First-principles data

MnPt2Ni9 (Cmmm) by DFT (PBE) => formation energy from the elements -0.1 eV per atom
zinc blende cadmium monosulfide by DFT (PBEsol) (remark: doubtful) => mean high-frequency relative permittivity 6.582, polarization-averaged long-wavelength refractive index 2.566 [lab value: electronic permittivity = 5.27 (zincblende), refractive index = 2.5 (hawleyite, at 589 nm)]
Zr6Al2CO (C2/m) by DFT (PBEsol) => computed band-gap energy 0.0 eV
Cs2GeSe3 (C2/m) by DFT (r2SCAN) => mean bond length between the Ge site and its 4 nearest neighbours 2.376 Å
RuCo2NiSi8 (Cm) by DFT (PBE) => cell parameter a 12.82 Å, unit-cell parameter b 3.813 Å, c-axis lattice parameter 6.714 Å, mass density 5.148 g/cc, avg. NN distance rNN 2.329 Å, interaxial angle β in the conventional cell 99.19 degrees
InGaAlP3 (P3m1), (0001) plane strained biaxially by +1% by DFT (PBEsol) => computed band-gap energy 1.0 eV
wurtzite cadmium(II) telluride, (0001) plane strained biaxially by -0.5% by SevenNet-0 (machine-learned potential) (remark: without LO-TO splitting) => maximum zone-center phonon frequency (no LO-TO splitting) 129 cm⁻¹ [lab value: unstrained CdTe (F-43m): highest zone-centre phonon = 141 cm⁻¹ (Raman scattering)]
argentic fluoride (P4_2/mnm) by PET-MAD-S 1.6 (machine-learned potential) (remark: doubtful: it includes the strain energy of another functional's geometry) => relative energy vs. the Pbca polymorph 22.37 meV/atom
TaPtTe4 (P2/m) by rev-vdW-DF2 => formation energy from the elements -0.2 eV per atom
CoNi3Si8 (Pm-3m), (111) plane strained biaxially by -1% by DFT (PBE) => volume 13 Å³ per atom
TaCoTi (P3m1) by DFT (PBE) => volume 15 Å³ per atom
Ba3ZrPb2O9 (P-3m1) by r²SCAN+rVV10 => computed minimum vertical band gap 1.483 eV
ordered CoGe0.4Si0.6 (C2/m), (001) plane strained biaxially by -0.75% by MACE-MPA-0 (machine-learned potential) => volume 11 Å³ per atom
ordered Ta0.5Nb0.5C (P-6m2), (0001) plane strained biaxially by -1.6% by PW91 => density of electronic states g(E) within roughly 0.2 eV on either side of the Fermi level 0.799 states/eV per atom, average vF 3.462 10⁵ m/s, total energy per atom referenced to zero strain 12.20 meV/atom, average in-plane stress (tensile positive) -10.17 GPa
ordered ZnSe0.5S0.5 (P-4m2), (001) plane strained biaxially by +1% by DFT (PBE) => total energy per atom referenced to zero strain 0.958 meV/atom, average in-plane stress (tensile positive) 0.777 GPa
InGa2N3 (Cm), -1% axial strain in the [010] direction by PW91 => electron effective mass 0.07 m_0
VWO5 (Pmc2_1) by DFT (PBE) => density of electronic states g(E) within roughly 0.4 eV on either side of the Fermi level 0.331 states/eV per atom
Ba2InReO6 (Fm-3m) by LAK (remark: doubtful: it includes the strain energy of another functional's geometry) => formation energy from the elements -2.5 eV per atom
tungsten(VI) sulfide (Pm-3m) by PET-MAD-S 1.6 (machine-learned potential) (remark: doubtful: it includes the strain energy of another functional's geometry) => formation energy from the elements -0.1 eV per atom
ordered Cd0.2Zn0.8O (I-4m2), in the MgZn4O5 lattice by AM05 => electron effective mass 0.12 m_0
EuTiO3 (Pm-3m), +1.5% biaxial strain in the (001) plane, other dimensions held by DFT (PBEsol) (remark: doubtful) => density of electronic states g(E) within roughly 0.2 eV on either side of the Fermi level 0.780 states/eV per atom, spin polarisation near the Fermi level 74.03 %
PbZnSSe (P3m1) by PBE+D3(BJ) => formation energy from the elements -0.5 eV per atom
TiMoN2 (P-6m2) by DFT (PBE) => product of resistivity and electron mean free path in the ab plane 9.457 10⁻¹⁶ Ω m², c-axis resistivity–mean free path product 14.25 10⁻¹⁶ Ω m²
Ba3ZrTi2O9 (Pmm2), at 8 GPa by GLLB-SC => electron effective mass 1.25 m_0
CaHg2Sb2 (I4/mmm), pressurized to 4 GPa by DFT (PBE) => density of electronic states g(E) within roughly 0.2 eV on either side of the Fermi level 0.456 states/eV per atom
WVO4 (Cmmm), (010) plane strained biaxially by +1% by MACE-MPA-0 (machine-learned potential) (remark: doubtful: it relaxed to a cell whose proportions differ from the given one's by over 8%) => total energy per atom referenced to zero strain 3.125 meV/atom, average in-plane stress (tensile positive) 4.266 GPa
Fe4Mn (Fmmm) by DFT (PBEsol) => volume 11 Å³ per atom
GeSiN2O (Cc), -2% axial strain in the [010] direction by GLLB-SC => computed minimum vertical band gap 6.257 eV
Pb3Si7 (I-4m2), on the lattice of Sn3Si7 by optB88-vdW => density of electronic states g(E) within roughly 0.2 eV on either side of the Fermi level 0.200 states/eV per atom
C14 ZrCr2 (P6_3/mmc) by DFT (r2SCAN) => mass density 7.215 g/cc, avg. NN distance rNN 2.627 Å, cell parameter a 5.074 Å, c-axis lattice parameter 8.060 Å, mean bond length between the Zr site and its 16 nearest neighbours 2.981 Å [lab value: a = 5.102, c = 8.23 Å (MgZn2 type (C14), listed as low-temperature form); ZrCr2 (phase not stated): density = 6.8 g/cm³]
sodium iodide (Fm-3m) by DFT-LDA => volume 31 Å³ per atom [lab value: volume = 33.90 Å³/atom (diffraction)]
Mn2CoP (I-4) by DFT (PBE) => formation energy from the elements -0.4 eV per atom